Computed values

With HSE03, we obtain for niobium pentoxide [Cmmm, No. 65] a calculated smallest direct gap of 3.327 eV. In the lab, Nb2O5 (orthorhombic, Pbam) shows a band gap of 3.5 eV. With DFT-PBEsol, we obtain for Dy2IrNi [Fm-3m] (+1.5% uniaxial strain along [001]) a calculated band gap of 0.00 eV. Calculations on GeScSb3S7 [P3m1, No. 156] (-3% strain along [0001], no Poisson relaxation) with r2SCAN+rVV10 yield an energy relative to the unstrained cell of 3.422 meV/atom and a uniaxial stress, positive in tension of -1.731 GPa. With DFT-PBEsol, we obtain for FeCo4 [I4/mmm, No. 139] (uniaxially strained by +1% along [100]) a calculated band gap of 0.00 eV. With rev-vdW-DF2, we obtain for WNbP2Br2 [P-6m2] (+1.6% biaxial strain in the (0001) plane) a strain normal to the (0001) plane of -1.048 %. With RPBE, we obtain for LaCrO2S [P4/mmm, No. 123] (remark: not the ground state) a density of states within about 0.2 eV of the Fermi level of 0.339 states/eV per atom, a spin polarisation near the Fermi level of 93.75 % and a largest spin moment on one atom of 2.698 μB. Calculations on HgBa2CuO4 [P4/mmm, No. 123] (ε_biax = +1.5% in the (001) plane) with DFT-PBEsol yield a volume of 18.1 Å³/atom. With DFT-PBE, we obtain for TlSr2AsCl2 [P-6m2] (on the lattice of KSr2AsCl2) a density of states within about 0.2 eV of the Fermi level of 0.510 states/eV per atom. With LAK, we obtain for HgPbSeTe [R3m, No. 160] a hole mass (harmonic mean over directions) of 0.754 m_e. Calculations on Ge3Hf3N8 [P-6, No. 174] with PET-OMat-S (machine-learned potential) yield a bulk modulus of 141 GPa. Calculations on lithium niobate [P21/c, No. 14] with DFT-PBEsol yield a volume of 12.0 Å³/atom. Measurements on LiNbO3 (R3c) find a volume of 10.63 Å³/atom (293 K, diffraction). Calculations on hexagonal lithium phosphide [P63/mmc, No. 194] (+1% biaxial strain in (11-20), no Poisson relaxation) with DFT-PBEsol yield a lowest optical phonon at the zone centre (negative if imaginary) of 125.5 cm⁻¹. With DFT-r2SCAN, we obtain for InVSi2O6 [C2/c, No. 15] a largest spin moment on one atom of 1.940 μB. With DFT-r2SCAN, we obtain for tetragonal double perovskite Sr2CdWO6 a formation energy of -2.62 eV/atom. Calculations on GeSiO4 [Imm2] (at 2.5 GPa) with GLLB-SC (remark: doubtful) yield a hole mass (harmonic mean over directions) of 2.293 m_e. With DFT-PBE, we obtain for GaAl3O6 [R3, No. 146] (ε_biax = +2.4% in the (0001) plane) a volume of 9.4 Å³/atom. Calculations on rock-salt sodium hydride with DFT (LDA) yield a hole mass (harmonic mean over directions) of 1.366 m_e. With HSE06@PBE, we obtain for potassium triselenide [Cmc21, No. 36] (ε_biax = -1% in the (010) plane) a calculated band gap of 1.31 eV. Calculations on In3Al3P4As2 [Cm] (+0.8% biaxial strain in the (010) plane) with HSE06@PBE yield a calculated band gap of 2.06 eV. With optB88-vdW, we obtain for 1T-HfSe2 [P-3m1] (+1.5% biaxial strain in the (0001) plane) (remark: without LO-TO splitting) a highest zone-center phonon frequency of 204 cm-1. Calculations on AgAl3 [C2/m, No. 12] (ε_biax = -1.6% in the (001) plane) with DFT-PBEsol (remark: doubtful: the k-mesh, or the interpolation on it, may be too coarse) yield a density of states within about 0.2 eV of the Fermi level of 0.324 states/eV per atom. With PET-OMat-S+D3(BJ) (machine-learned potential), we obtain for Hf3ZrO8 [Pmm2, No. 25] (ε_biax = +3% in the (010) plane) an energy relative to the unstrained cell of 15.70 meV/atom and a mean in-plane stress, positive in tension of 6.883 GPa. With PBE+D3(BJ), we obtain for BiSbTe3 [Pmc21, No. 26] a hole mass (harmonic mean over directions) of 0.147 m_e. Measurements on BiSbTe3 (R-3m) find a hole mass of 0.14 m_e (single crystal, cyclotron mass, p-type metallic sample, Shubnikov-de Haas oscillations). Calculations on PdPtZn2 [P4/mmm, No. 123] with rVV10 yield a density of states within about 0.2 eV of the Fermi level of 0.322 states/eV per atom and a mean Fermi velocity of 7.827 10⁵ m/s.